DFT results

At the PET-MAD-S 1.6 (machine-learned potential) level, ThLi2Br2I4 (C2/m) shows an average volume per atom of 42.2 Å3/atom.

According to r²SCAN+D4, Al2Ga2N3Sb (Cmm2) (remark: doubtful: it includes the strain energy of another functional's geometry) has a formation energy per atom of -0.38 eV/atom.

At the TM level, LaPtZn (P-6m2) shows a theoretical Eg of 0.00 eV.

At the LDA level, AlB3N3P (R3m) shows a DOS near EF (about ±0.2 eV) of 0.090 states/eV per atom.

According to HSE06+D3, sulfur mononitride (NS) (P21/c) has a calculated density of 2.100 g/cc, a ⟨dNN⟩ of 1.623 Å, a shortest S nearest-neighbour distance of 1.623 Å and a longest center-to-vertex distance in the S coordination polyhedron of 1.629 Å. Experiment gives it a density of 2.22 g/cm³.

At the PBEsol level, Nb3W3Mo3Mn2Fe (Imm2) shows a DOS near EF (about ±0.4 eV) of 0.701 states/eV per atom, a spin polarization P close to the Fermi level of 14.98 %, a maximum zone-centre vibrational frequency of the computational cell of 267.8 cm⁻¹, a maximum spin magnetic moment on a single atom of 0.983 Bohr magnetons and a mixing enthalpy with respect to F-43m NbWMoMn and F-43m NbWMoFe of 2.125 meV/atom.

At the r2SCAN level, CrNi2 (P63/mmc) (remark: doubtful) shows a net spin moment of 0.45 μB/atom.

According to PBEsol, ZnPdP (F-43m) has a DOS near EF (about ±0.2 eV) of 0.428 states/eV per atom, an average electron speed at the Fermi level of 7.226 10⁵ m/s, a ħω_p (directional average) of 6.313 eV and a directionally averaged resistivity–mean free path product of 9.306 10⁻¹⁶ Ω m².

According to PBEsol+SOC, L21 SnPd2Y (at 5 GPa) has a DOS near EF (about ±0.2 eV) of 0.510 states/eV per atom and an average electron speed at the Fermi level of 5.023 10⁵ m/s.

At the PET-MAD-S 1.6 (machine-learned potential) level, WRuPtPd (Pmmm) (remark: without LO-TO splitting) shows a highest optical phonon frequency at Γ of 227 cm⁻¹.

According to r2SCAN, SnIn2S (I-42d) has an average volume per atom of 31.1 Å3/atom.

According to PET-OMat-S (machine-learned potential), AgCuSc (I4mm) (remark: without LO-TO splitting) has a highest optical phonon frequency at Γ of 230 cm⁻¹.

According to PET-MAD-S 1.6 (machine-learned potential), Ta6CN5 (Amm2) (remark: without LO-TO splitting) has a highest optical phonon frequency at Γ of 736 cm⁻¹.

According to r²SCAN+rVV10, Au2Cu2SnSb (I4mm) has an average volume per atom of 18.1 Å3/atom.

At the PBEsol level, TlSbTeO6 (P312) shows a CBM effective mass of 0.36 m0.

According to LDA+U, TiMgCu2S2Se2 (Fmm2) (remark: doubtful) has a CBM effective mass of 1.05 m0.

At the LDA level, MgGeSe2 (P-3m1) shows a formation energy per atom of -0.69 eV/atom.

According to LDA (VWN), Ba2GaAl (R3m) (remark: doubtful) has an average electron speed at the Fermi level of 2.322 10⁵ m/s.

According to PET-OMat-S (machine-learned potential), Cu4Ti3 (I4/mmm) (-1% biaxial strain in the (001) plane) has a lowest zone-centre optic mode frequency (negative when imaginary) of 112.4 cm⁻¹.

At the PBEsol level, Cd2SeTe (P-4m2) shows a theoretical Eg of 0.37 eV.

According to r2SCAN, NiMo (Pmma) (on the lattice of MoIr) (remark: without LO-TO splitting) has a highest optical phonon frequency at Γ of 176 cm⁻¹.

At the N12 level, PtIn2 (Fm-3m) shows a DOS near EF (about ±0.2 eV) of 0.381 states/eV per atom and an average electron speed at the Fermi level of 11.37 10⁵ m/s.

At the PET-OMat-S (machine-learned potential) level, PdTiS2 (P-6m2) shows an average volume per atom of 18.0 Å3/atom.

According to HSE12, In2AlMg (F222) has an average volume per atom of 22.2 Å3/atom.

According to PBEsol, Pb5SSe4 (C2/m) has a B0 of 55 GPa.

At the MACE-MPA-0 (machine-learned potential) level, CsPbBr3 (I4/mcm) (+1.6% biaxial strain in the (110) plane) shows a strain energy of 2.762 meV/atom and a mean in-plane stress (negative in compression) of 0.641 GPa.

According to PBEsol, ilmenite-type MgGeO3 (R-3) has a theoretical Eg of 3.92 eV. Measurements on MgGeO3 (Pbca) find an optical gap of 5.68 eV (polycrystal, 295 K, diffuse reflectance).

At the LDA level, YCuOSe (P4/nmm) shows a static dielectric constant κ of 18.2.

At the PBEsol level, MgCd6S7 (R3m) shows a lowest zone-centre optic mode frequency (negative when imaginary) of 22.84 cm⁻¹.

At the GFN1-xTB (tight binding) level, Sn4Ge7Pb (P3m1) shows an average volume per atom of 28.3 Å3/atom.

According to HSE06, V2YLaO8 (I-4m2) has an average volume per atom of 14.2 Å3/atom.

At the PET-OMAD-S (machine-learned potential) level, LaSr2NaSe4 (P2/m) shows a lowest zone-centre optic mode frequency (negative when imaginary) of 50.29 cm⁻¹.